{"compound": "ordered PbTe₀.₂₅Se₀.₇₅", "space_group": "Pm3̄m", "system": "neutral tellurium vacancy (VTe), 32-atom cell, from the pure elements", "method": "r2SCAN", "remark": "doubtful: it includes the strain energy of another functional's geometry", "formation energy E_f [eV]": 1.6}
{"compound": "PbGe₇ (lead germanide)", "space_group": "P3m1", "system": "neutral lead vacancy (VPb), 32-atom cell, Ge-rich", "method": "LDA", "remark": "doubtful: it includes the strain energy of another functional's geometry", "formation energy E_f [eV]": 2.3}
{"compound": "wurtzite indium antimonide (101̄0) surface", "system": "15.9 Å film", "method": "PBE", "IP [eV]": 4.5, "observed": "InSb (F-43m): ionisation energy 4.77 eV"}
{"compound": "ordered InSb₀.₇₅As₀.₂₅", "space_group": "P4̄3m", "system": "neutral antimony vacancy (VSb), 32-atom cell, from the pure elements", "method": "PBEsol", "remark": "doubtful", "formation energy E_f [eV]": 2.1}
{"compound": "Sr₂CaF₆ (strontium calcium fluoride)", "space_group": "P3̄m1", "system": "(112̄0) facet, 7.9 Å film", "method": "LDA", "computed electronic band gap [eV]": 5.8}
{"compound": "ordered Sc₀.₇₅In₀.₂₅N", "space_group": "C2/m", "method": "HSE06", "computed electronic band gap [eV]": 2.1}
{"compound": "MnPdGe (manganese palladium germanide)", "system": "(101̄0) slab, about 10 Å thick, with Hf for the outermost Pd", "method": "PBEsol", "density of states within about 0.2 eV of the Fermi energy [states/eV per atom]": 0.701, "spin polarization near the Fermi level [%]": 6.03, "largest on-site spin moment [μB]": 3.247}
{"compound": "IrPtGeSi (100) surface", "space_group": "Pmn2₁", "system": "3.6 Å film", "method": "PW91", "computed electronic band gap [eV]": 0.0}
{"compound": "ordered Hf₁.₅Zr₁.₅N₂", "space_group": "Cm", "method": "PBEsol", "lattice parameter a [Å]": 15.77, "lattice parameter b [Å]": 3.215, "length of lattice vector c [Å]": 5.495, "D_calc [g/cc]": 10.33, "mean nearest-neighbor separation [Å]": 2.209, "β (conventional cell) [degrees]": 93.80}
{"compound": "Al₅P₂As₂Sb (010) surface", "space_group": "Imm2", "system": "8.1 Å film", "method": "r2SCAN", "mean nearest-neighbor separation [Å]": 2.408, "slab thickness d between the centres of the outermost atoms [Å]": 6.911, "shortest nearest-neighbor distance [Å]": 2.328}
{"compound": "ordered In₀.₅Ga₀.₅N (010) surface", "space_group": "Pmc2₁", "system": "17.7 Å film", "method": "PBE", "electron affinity (EA) [eV]": 4.7}
{"compound": "TiTaNb2C4", "space_group": "P4mm", "system": "neutral Ti vacancy, 32-atom cell", "method": "PBEsol", "density of states within about 0.4 eV of the Fermi energy [states/eV per atom]": 0.293}
{"compound": "Fe-Co-Ni compound FeCoNi", "space_group": "P3m1", "system": "(112̄0) facet, 3.8 Å film", "method": "PBE", "work function Φ [eV]": 4.3}
{"compound": "Ag", "space_group": "R-3m", "system": "(11-20) surface, 7.2 Å film", "method": "r2SCAN", "density of states within about 0.2 eV of the Fermi energy [states/eV per atom]": 0.230}
{"compound": "ordered Sb₂Se₀.₅Te₂.₅", "space_group": "Cm", "system": "freestanding sheet, 1 layer", "method": "PBE+D3(BJ)", "remark": "doubtful", "electron affinity (EA) [eV]": 4.4}
{"compound": "Na2MgC2O6", "space_group": "R-3", "system": "Hg substituting for Na, 1 in 8", "method": "vdW-DF-C09", "computed max. energy gap near EF [eV]": 2.416, "computed energy gap between occupied and unoccupied states [eV]": 0.226}
{"compound": "zinc iodide", "space_group": "P4₂/nmc", "system": "freestanding sheet, 3 layers", "method": "HSE06@PBE", "computed minimum direct band gap [eV]": 3.511, "observed": "bulk ZnI2 (I41/acd): band gap 4.75 eV"}
{"compound": "Si2GeSn", "space_group": "P3m1", "system": "(11-20) surface, 8.2 Å film, hydrogen-capped", "method": "r2SCAN", "electron affinity (EA) [eV]": 3.3}
{"compound": "fluorite-type AuIn₂ (111) surface", "system": "3.8 Å film", "method": "r2SCAN", "work function Φ [eV]": 4.1}
{"compound": "Pb₄SnS₅ (lead tin sulfide)", "space_group": "Immm", "system": "lithium dopant on a lead site (LiPb) (site 2 of 2), 12.5% Li", "method": "LDA", "computed energy gap between occupied and unoccupied states [eV]": 0.000}
{"compound": "MoSi2-type Au2Al", "space_group": "I4/mmm", "system": "(001) surface, 8.7 Å film", "method": "PBEsol", "density of states within about 0.2 eV of the Fermi energy [states/eV per atom]": 0.333}
{"compound": "α-tin selenide", "system": "freestanding sheet, 2 layers", "method": "SCAN", "electron affinity (EA) [eV]": 3.5, "observed": "SnSe (orthorhombic (GeS-type, Pnma)): electron affinity 4.03 eV ((100) face, photoemission plus optical absorption)"}
{"compound": "Sb₃GaSeS₃Te₂", "space_group": "Cm", "system": "freestanding sheet, 2 layers", "method": "r²SCAN+D3(BJ)", "mean nearest-neighbor separation [Å]": 2.623, "thickness between the outermost atoms [Å]": 15.97, "average interlayer spacing [Å]": 9.421}
{"compound": "ZrSnTe₄ (zirconium tin telluride)", "space_group": "P3̄m1", "system": "gallium dopant on a tin site (GaSn), 1 in 4", "method": "PBE+D3(BJ)", "lattice parameter a [Å]": 3.960, "length of lattice vector c [Å]": 12.95, "average distance from the dopant site to its 6 nearest neighbors [Å]": 2.819, "change in average atomic volume [%]": -1.953}
{"compound": "KSrCO₃F", "space_group": "Amm2", "system": "under +2% of biaxial strain in the (11-20) plane", "method": "LDA", "computed max. energy gap near EF [eV]": 3.681, "computed energy gap between occupied and unoccupied states [eV]": 3.681, "observed": "unstrained KSrCO3F (P-6m2): optical gap 6.36 eV (single crystal, UV transmission cut-off wavelength)"}
{"compound": "GeBiSbSe₄", "space_group": "R3m", "method": "rev-vdW-DF2", "volume per atom [Å^3/atom]": 27}
{"compound": "BiSeCl", "space_group": "Pnma", "method": "PET-OMat-S (machine-learned potential)", "volume per atom [Å^3/atom]": 34}
{"compound": "h-magnesium oxide (101̄0) surface", "space_group": "P6₃/mmc", "system": "12.1 Å film", "method": "PBEsol", "mean nearest-neighbor separation [Å]": 1.996, "slab thickness d between the centres of the outermost atoms [Å]": 10.04, "shortest nearest-neighbor distance [Å]": 1.966}
{"compound": "FeNiSe₂ (iron nickel selenide)", "space_group": "P3̄m1", "method": "optB86b-vdW", "density of states within about 0.2 eV of the Fermi energy [states/eV per atom]": 1.054, "mean magnitude of the group velocity on the Fermi surface [10⁵ m/s]": 2.579}
{"compound": "MoVS4", "space_group": "P-6m2", "method": "LDA", "density of states within about 0.4 eV of the Fermi energy [states/eV per atom]": 0.399, "largest on-site spin moment [μB]": 0.000}
{"compound": "CrB-type CaSi", "space_group": "Cmcm", "system": "Ga substituting for Si, 25% Ga", "method": "PBEsol", "lattice parameter a [Å]": 4.463, "lattice parameter b [Å]": 10.76, "length of lattice vector c [Å]": 3.952, "change in average atomic volume [%]": 2.810}
{"compound": "elpasolite dipotassium sodium hexafluoroaluminate", "system": "neutral potassium vacancy (VK), 40-atom cell, from the pure elements", "method": "PBEsol", "formation energy E_f [eV]": 6.5}